DFT results

PET-OMat-S (machine-learned potential) gives Zr3MoN4 in Cmmm, #65 (remark: without LO-TO splitting) a highest zone-center phonon of 530 cm⁻¹.
r2SCAN+D3(BJ) predicts that TaWMoS6 in P3m1, #156 (under biaxial strain of +1.5% in the (0001) plane) has a strain normal to the (0001) plane of -0.630 %.
PET-OMat-S+D3(BJ) (machine-learned potential) gives stannite-type CZTSe (under biaxial strain of +2.4% in the (001) plane) a volume of 23.2 Å³ per atom. When unstrained Cu2ZnSnSe4 (I-42m) is measured, the volume is 22.93 Å³/atom (diffraction).
r²SCAN predicts that HfZrTi2O8 in C222 (remark: doubtful) has a hole mass (harmonic mean over directions) of 2.608 m_e.
PW91 predicts that ordered Na2Mg0.5Cd0.5 in I422, #97 has a density of states within about 0.2 eV of the Fermi level of 0.466 states/eV per atom.
GGA-PBEsol gives ScTiCu2 in Pmm2, #25 a density of 6.047 g/cm³, a mean distance to the nearest neighbour of 2.617 Å, a lattice constant a of 2.995 Å, a lattice constant b of 4.317 Å, a lattice constant c of 4.671 Å and a mean distance from the Ti site to its 7 nearest neighbours of 2.682 Å.
GGA-PBE predicts that copper gallium sulfide in P4/mmm, #123 (fixed CuGaSe2 cell) has a computed band gap of 0.00 eV. In the lab, unstrained CuGaS2 (I-42d) shows a band gap of 2.4 eV.
LDA predicts that SnGe7Se8 in Cm (+2.4% biaxial strain in the (001) plane, other dimensions held) has a hole mass (harmonic mean over directions) of 0.394 m_e, an energy relative to the unstrained cell of 8.621 meV/atom and a mean in-plane stress, positive in tension of 2.426 GPa.
r2SCAN+D3(BJ)-ATM gives ordered AlP0.5As0.5 in Pmn2_1, #31 a computed smallest direct gap of 1.726 eV.
PBE+U gives K3VO3F2 in Fmm2, #42 a volume of 18.3 Å³ per atom.
GGA-PBE gives HfTa2W4N7 in C2/m, #12 (fixed HfTa2Nb4N7 cell) a density of states within about 0.4 eV of the Fermi level of 0.306 states/eV per atom.
GFN1-xTB (tight binding) gives Ga3P2As in P3m1, #156 (fixed In3P2As cell) an elastic constant C44 of 24.46 GPa, a Poisson's ratio (Hill average) of 0.149, a longitudinal speed of sound in a polycrystal of 4.194 km/s, a transverse speed of sound in a polycrystal of 2.693 km/s and an elastic Debye temperature of 293.4 K.
optB86b-vdW gives ordered MoS1.5Se0.5 in Cm, #8 a computed smallest direct gap of 1.454 eV.
PBE+D3(BJ) gives Ga8Te3Se3S2 in Pm, #6 (shear strain of +2.25% between the [100] and [010] directions) a hole mass (harmonic mean over directions) of 0.219 m_e, an energy relative to the unstrained cell of 1.279 meV/atom and a shear stress of 0.709 GPa.
HSE06 predicts that Sr2Cu3O4Cl2 in I4/mmm, #139 has a largest spin moment on one atom of 0.753 μB. When it is measured, the ordered moment is 0.4 μB (single crystal, for Cu, 10 K, neutron diffraction).
revTPSS predicts that CoZn2O3 in Cmc2_1, #36 (moments aligned ferromagnetically) has a magnetic moment of 0.50 μB per atom.
r²SCAN gives Ni4ZnO5 in C2/m a computed gap between filled and empty bands at the mesh's k-points, which can be wider than the band gap (0 if under 0.1 eV) of 2.30 eV.
GLLB-SC gives an atomically thin sheet of bismuth sulfide a hole mass (harmonic mean over directions) of 1.099 m_e.
r²SCAN predicts that Zn2Cr2SiO7 in P-42_1m, #113 has a largest spin moment on one atom of 2.850 μB.
rev-vdW-DF2 predicts that SnGeSe2 in Pmn21 (+1.2% biaxial strain in the (010) plane) has an energy relative to the unstrained cell of 1.672 meV/atom and a mean in-plane stress, positive in tension of 0.930 GPa.
GGA-PBE predicts that Co4HfZrSi4 in C2/m, #12 (ε_[100] = -2%, uniaxial) has a density of states within about 0.2 eV of the Fermi level of 0.541 states/eV per atom.
GGA-PBE gives NiCuAl3 in I4mm, #107 a density of states within about 0.2 eV of the Fermi level of 0.405 states/eV per atom.
EAM (force field) predicts that FeCoNi in I4mm, #107 (under biaxial strain of -1% in the (100) plane) has an energy relative to the unstrained cell of 1.986 meV/atom and a mean in-plane stress, positive in tension of -2.899 GPa.
r²SCAN gives an atomically thin sheet of ordered Sb2Se1.5Te1.5 (in-plane strain: +1.5%, biaxial) an electron effective mass of 0.13 electron masses.
GGA-PBE predicts that Na4LiBr5 in I4/mmm has a formation energy of -1.63 eV per atom.
GGA-PBE gives AgScO2 in R3m, #160 (fixed AgGaO2 cell) a computed smallest direct gap of 1.963 eV.
GGA-PBE predicts that Mn2NiCo in Pmm2, #25 has a volume of 10.6 Å³ per atom.
GGA-PBEsol gives an atomically thin sheet of HgGeTe2 (in-plane strain: +1.2%, biaxial) (remark: doubtful) a work function of 5.00 eV.
GGA-PBE predicts that La2ScRuO6 in P4/mmm, #123 has a density of states within about 0.2 eV of the Fermi level of 0.293 states/eV per atom.
PET-OMat-S (machine-learned potential) gives Hg2CuSn in Fm-3m, #225 (fixed Rh2CuSn cell) an elastic constant C11 of 321.7 GPa, an elastic constant C12 of 372.0 GPa and an elastic constant C44 of 41.61 GPa.
PBE+D3(BJ) predicts that AlB3As4 in Pmm2 has a density of states within about 0.2 eV of the Fermi level of 0.057 states/eV per atom.
GGA-PBEsol gives FeNiCdPb in P4mm, #99 a density of states within about 0.2 eV of the Fermi level of 0.896 states/eV per atom, a mean Fermi velocity of 2.731 10⁵ m/s, a spin polarisation near the Fermi level of -59.73 % and a largest spin moment on one atom of 2.574 μB.